r2SCAN run on LaMn2Si2 (I4/mmm) finished: maximum local moment m_max = 3.53 μB, μ_0M_s = 0.00 T, Fermi-level spin polarization magnitude = 0.0 %, min(E_non-FM) − E_FM = -127 meV per magnetic atom; vs experimental value: ordered moment = 2.4 μB (for Mn, roughly, the total moment in a canted structure, at 2 K, by neutron diffraction), saturation moment per atom = 0.616 μB (ThCr2Si2 type, powder, 4.2 K, at 20 kOe, Faraday method)
PBE run on KMnSb (P4/nmm) finished: maximum local moment m_max = 3.90 μB, μ_0M_s = 0.00 T, min(E_non-FM) − E_FM = -347 meV per magnetic atom; vs experimental value: ordered moment = 4 μB (for Mn, give or take 0.1, at 11 K, by neutron diffraction, on a powder)
r2SCAN run on Mn5Ni2GaSn (P3m1) (remark: the magnetic order is undecided) finished: maximum local moment m_max = 3.76 μB, μ_0M_s = 0.00 T, Fermi-level spin polarization magnitude = 0.0 %, min(E_non-FM) − E_FM = -140 meV per magnetic atom
r2SCAN run on BaLaFe2O5 (P4/mmm) finished: maximum local moment m_max = 3.57 μB, μ_0M_s = 0.00 T, min(E_non-FM) − E_FM = -182 meV per magnetic atom
r2SCAN run on NaMn2GaO4 (Pc) finished: maximum local moment m_max = 3.93 μB, μ_0M_s = 0.00 T, min(E_non-FM) − E_FM = -123 meV per magnetic atom
r2SCAN run on KCoO2 (I-42d) finished: maximum local moment m_max = 2.54 μB, μ_0M_s = 0.00 T, min(E_non-FM) − E_FM = -311 meV per magnetic atom
r2SCAN+U run on Mn2OCl4 (I4_1/amd) finished: maximum local moment m_max = 3.12 μB, μ_0M_s = 0.00 T, Fermi-level spin polarization magnitude = 0.0 %, min(E_non-FM) − E_FM = -25 meV per magnetic atom
r2SCAN run on Pr2CBr (P6_3/mmc) (remark: 4f moments left out) finished: maximum local moment m_max = 0.03 μB, μ_0M_s = 0.02 T, Fermi-level spin polarization magnitude = 10 %; vs experimental value: ordered moment = 1.52 μB (powder, for Pr, 2 K, saturation magnetisation per Pr atom)
r2SCAN run on VMn (Pm-3m) finished: maximum local moment m_max = 2.62 μB, μ_0M_s = 0.09 T, Fermi-level spin polarization magnitude = 6 %
r2SCAN run on KFeS2 (C2/c) finished: maximum local moment m_max = 3.24 μB, μ_0M_s = 0.00 T; vs experimental value: ordered moment = 2.43 μB (for Fe, moment 13 deg from chain axis)
r2SCAN run on CoBe (Pm-3m) finished: maximum local moment m_max = 0.51 μB, μ_0M_s = 0.31 T, Fermi-level spin polarization magnitude = 64 %
r2SCAN run on Mn3Ni4Ga (P4/mmm) finished: maximum local moment m_max = 3.76 μB, μ_0M_s = 1.70 T, Fermi-level spin polarization magnitude = 11 %, min(E_non-FM) − E_FM = 41 meV per magnetic atom
r2SCAN run on Be4Co3S7 (R3m) finished: maximum local moment m_max = 2.12 μB, μ_0M_s = 0.00 T, min(E_non-FM) − E_FM = -167 meV per magnetic atom
r2SCAN run on SrMnFeAs2 (P-3m1) finished: maximum local moment m_max = 3.85 μB, μ_0M_s = 0.00 T, min(E_non-FM) − E_FM = -242 meV per magnetic atom
r2SCAN run on CaMn2Si2 (I4/mmm) finished: maximum local moment m_max = 3.47 μB, μ_0M_s = 0.00 T, Fermi-level spin polarization magnitude = 0.0 %, min(E_non-FM) − E_FM = -191 meV per magnetic atom
r2SCAN run on Co7Si3 (R-3m) finished: maximum local moment m_max = 1.73 μB, μ_0M_s = 0.97 T, Fermi-level spin polarization magnitude = 43 %, min(E_non-FM) − E_FM = 58 meV per magnetic atom